## GaBSb2 (space group P3m1)
DFT (PBE) results
remark: without LO-TO splitting
highest zone-center phonon: 529 cm-1

## B2NP (space group C2/m)
PBE+D3(BJ) results
formation energy: -0.2 eV/atom

## Ba2LaNbO6 (space group C2/m)
r2SCAN meta-GGA results
electron effective mass: 0.81 m_e

## TaNbAs2O10 (space group Pm)
PBEsol+U results
calculated band gap: 0.5 eV

## Li4TaBiV2O12 (space group R3), (0001) biaxial strain, ε = +0.8%
r2SCANh results
calculated smallest direct gap: 2.692 eV

## CoPS4, sheet
HSE03 results
calculated band gap: 1.9 eV

## cupric oxide (space group P4_2/mmc), +1.2% [001] uniaxial strain
CHGNet 0.3.0 (machine-learned potential) results
energy relative to the unstrained cell: 0.752 meV/atom
uniaxial stress, positive in tension: 2.094 GPa

## Ga2AsCl (space group Pmn21)
DFT-LDA results
density of states within about 0.2 eV of the Fermi level: 0.059 states/eV per atom

## polar orthorhombic zirconium dioxide
DFT (PBEsol) results
energy relative to the fluorite structure: -19.67 meV/atom

## GdBi2O4Br (space group P4/mmm)
MACE-MPA-0 (machine-learned potential) results
volume: 18 Å³/atom
lab value: volume 17.40 Å³/atom (diffraction)

## AuCuAl2O4 (space group P-6m2)
LAK results
hole mass (harmonic mean over directions): 0.576 m_e

## Ti3Hf2C2N3 (space group Imm2), -1% biaxial strain in the (001) plane
MACE-MPA-0 (machine-learned potential) results
energy relative to the unstrained cell: 4.062 meV/atom
mean in-plane stress, positive in tension: -6.165 GPa

## In2AlAsSb2 (space group P3m1)
DFT (PBEsol) results
volume: 31 Å³/atom

## VMoH (space group Cm)
PET-OMat-S (machine-learned potential) results
volume: 11 Å³/atom

## hcp copper (space group P6_3/mmc)
EAM (force field) results
lowest optical phonon at the zone centre (negative if imaginary): 88.66 cm⁻¹

## Hf4ZnSn (space group C2/m), (001) biaxial strain, ε = -1.5%
DFT (PBEsol) results
volume: 20 Å³/atom

## Nb3CN2 (space group P-6m2)
DFT (PBE) results
density of states within about 0.2 eV of the Fermi level: 0.416 states/eV per atom

## SrMnO3 (space group Pm-3m)
DFT (PBEsol) results
remark: not the ground state
largest spin moment on one atom: 2.604 μB
energy relative to the P63/mmc structure: 35.14 meV/atom
lab value: ordered moment 2.6 μB (cubic perovskite, for Mn)

## cubic Rb2KInF6
DFT (PBEsol) results
volume: 19 Å³/atom
lab value: volume 18.78 Å³/atom (298 K, diffraction)

## NiAs-type molybdenum mononitride (space group P6_3/mmc), (0001) biaxial strain, ε = +0.5%
r2SCAN meta-GGA results
density of states within about 0.2 eV of the Fermi level: 0.439 states/eV per atom
mean Fermi velocity: 7.306 10⁵ m/s

## AlB2-type vanadium diboride
DFT (PBEsol) results
lowest optical phonon at the zone centre (negative if imaginary): 485.1 cm⁻¹

## ordered Ge0.5Si0.5O2 (space group Fmmm), under an applied pressure of 16 GPa
r2SCAN meta-GGA results
calculated smallest direct gap: 5.346 eV

## PbHg3S4 (space group R3m)
DFT (PBEsol) results
remark: doubtful: the gap is so narrow that the bands may be inverted
electron effective mass: 0.08 m_e

## InGa3N2AsP (space group Cm)
DFT (PBEsol) results
formation energy: -0.3 eV/atom